Simulation summary

formula, symmetry, case, method, remark, result, measured
AgPtPS2, Cmc21, -, r²SCAN+rVV10, no self-trapped carrier was found, EST(h⁺) 0.00 eV, -
MnGa₃(NO₂)₄(NO₃)₁₆, P1, -, r²SCAN+rVV10, -, E_form -0.5 eV per atom, -
Ga₇Al₈GeSb₁₆, P1, -, HSEsol, -, calculated bandgap energy 0.0 eV, -
Y₂IrGe, Amm2, -, r²SCAN, -, theoretical density 8.26 g cm⁻³; formation energy with respect to competing phases 24 meV/atom; cohesive energy per atom 5.75 eV per atom; N(EF) 0.54 per eV per atom, -
Pt₃Ge₂, Pnma, Zn in an interstitial position (Znᵢ), r²SCAN, -, change in total cell magnetisation on addition of one zinc atom 0.00 Bohr magnetons, -
RbNa₂Bi, Pmmn, (001) face, r²SCAN+rVV10, -, specific surface energy 0.3 J/m², -
Sr₃Nb₂O₇, I4/mmm, (100) face, r²SCAN, -, specific surface energy 1.2 J/m², -
NiP, Pbca, "(111) surface, no spin", r²SCAN, -, work function φ 5.1 eV, -
calcite-type FeBO₃, -, -, r²SCAN+U+rVV10, -, calculated bandgap energy 2.6 eV, -
CaPdF₆, R3̄, -, r²SCAN, -, total magnetic moment per atom 0.0 μ_B/atom, -
AgSbSe, C2/m, -, r²SCAN+rVV10, -, bulk modulus B0 39 GPa, -
Ba2Zn(PO4)2, C2/m, -, r²SCAN, -, theoretical density 4.18 g cm⁻³; formation energy with respect to competing phases 37 meV/atom; cohesive energy per atom 5.49 eV per atom, -
In2SiTe6, C2/c, -, r²SCAN, -, total magnetic moment per atom 0.0 μ_B/atom, -
ZnGeTeO₆, P312, (0001) face, r²SCAN, -, adsorption energy (Ead) of an intact H₂O molecule with the exchange-correlation functional employed -1.07 eV, -
Pr₃Ni₆Si₂, Im3̄m, -, r²SCAN, -, minimum anti-site pair energy 1.38 eV, -
Hf₃SnO₈, P1̄, -, "r²SCAN, with faces that a learned potential relaxed and DFT didn't", -, 5 nm particle formation energy from slabs optimized with a machine learning potential rather than DFT -3.154 eV per atom, -
TiMo₂AlC₂, P6₃/mmc, -, GGA-PBEsol, -, G-modulus 140 GPa; modulus of elasticity 351 GPa, -
RbYBr₄, C2/c, (010) face, r²SCAN+rVV10, -, specific surface energy 0.1 J/m², -
CaPtZn, Cmcm, (021) face, r²SCAN, -, work function φ 2.9 eV, -
U2Co3Si, P63/mmc, no spin, r²SCAN, -, V/N 14 Å³/atom, -
LaGeBi, Cmcm, -, r²SCAN+rVV10, -, degree of elongation of the equilibrium particle shape 1.04; flatness of the Wulff construction 1.13; surface area fraction of the dominant form on the equilibrium crystal shape 20 %; area-weighted mean surface energy from the Wulff construction 0.873 J/m²; E_form (5 nm NP) -0.650 eV per atom; equilibrium morphology sphericity 0.96, -
LaZn₅, P6/mmm, -, r²SCAN+rVV10, -, V/N 18 Å³/atom, "volume = 18.36 Å³/atom (296 K, diffraction)"
LaCCl, C2/m, -, HSE, -, calculated bandgap energy 0.0 eV, -
CrB-type SrSi, Cmcm, (010) surface, r²SCAN, -, adsorption energy of intact H₂ (r²SCAN) -0.07 eV, -
MgBeSn₂As₄, I4̄, Sb on the Sn site (Sb_Sn), "the study of a defect (r²SCAN+rVV10, against HSE06's band edges)", -, "mid-gap defect formation energy in the most favourable chemical-potential limit 0.86 eV; E_form (lowest-energy defect site, midgap EF, growth conditions favouring the defect) 0.69 eV", -
RbLiSe, P4/nmm, -, r²SCAN, -, minimum anti-site pair energy 2.25 eV, -
NaSr₇Mg₁₆O₂₄, Cm, -, PBE0, -, calculated bandgap energy 1.8 eV, -
BaBi₂Nb₂O₉, Fmm2, -, HSE, -, calculated bandgap energy 3.8 eV, "BaBi2Nb2O9 (I4/mmm): band gap = 3.3 eV (powder, UV-visible absorption edge)"
Cu₂SnSe₂S, Cmc2₁, -, HSE06+D3, -, calculated bandgap energy 0.7 eV, -
Fe₃Ir₄, I4/mmm, -, r²SCAN, -, E_form 0.0 eV per atom, -
ScCu₄Al, Cmmm, (041) face, r²SCAN, -, work function φ 4.2 eV, -
Hf3SiC2, P63/mmc, -, r²SCAN, -, total magnetic moment per atom 0.0 μ_B/atom, -